Calculated properties

[mBEEF] cubic RuPdZnGa in F-43m: V/N = 13.5 A^3/atom
[PET-MAD-S 1.6 (machine-learned potential)] MgSO4 in Cmcm: V/N = 11.5 A^3/atom [measured: volume = 11.03 Å³/atom (300 K, diffraction)]
[SevenNet-0 (machine-learned potential)] In3GaSbAs3 in Amm2: V/N = 29.7 A^3/atom
[HSE06] rhombohedral ordered Mg0.4Zn0.6S0.8Te0.2 in R3m, -1.5% biaxial strain parallel to (0001): V/N = 22.4 A^3/atom
[r2SCAN] L21 TiCo2Al, +3.6% biaxial strain parallel to (001): V/N = 12.7 A^3/atom
[r2SCAN] FeSi2 in Fm-3m, -1% biaxial strain in the (111) plane: V/N = 12.6 A^3/atom [measured: unstrained FeSi2 (P4/mmm): volume = 12.88 Å³/atom (diffraction)]
[r2SCAN] tetragonal HfSc3Ta4Ga4 in I4mm: V/N = 19.2 A^3/atom
[PET-OMat-S+D3(BJ) (machine-learned potential)] monoclinic InAl2S3 in C2/m: V/N = 23.3 A^3/atom
[MACE-MPA-0 (machine-learned potential)] tetragonal BaTe3 (barium tritelluride) in P-42_1m: V/N = 36.8 A^3/atom
[HISS] FrPdO2 in Cmcm: V/N = 25.0 A^3/atom
[AM05] cubic La3AlO in Pm-3m: V/N = 24.6 A^3/atom
[r2SCAN] tetragonal Y2NBi in P4/nmm: V/N = 23.4 A^3/atom
[PBEsol] PdCoO2 delafossite, pressure: 7.5 GPa: V/N = 9.8 A^3/atom
[PET-OMAD-S (machine-learned potential)] trigonal ZrGeC2 in P3m1: V/N = 14.1 A^3/atom
[SG4] tetragonal AlP (aluminum phosphide) in P4_2/mnm, +3% biaxial strain parallel to (100): V/N = 21.5 A^3/atom
[LDA] half-Heusler ScPdSb in F-43m, +1.5% biaxial strain in the (001) plane: V/N = 20.4 A^3/atom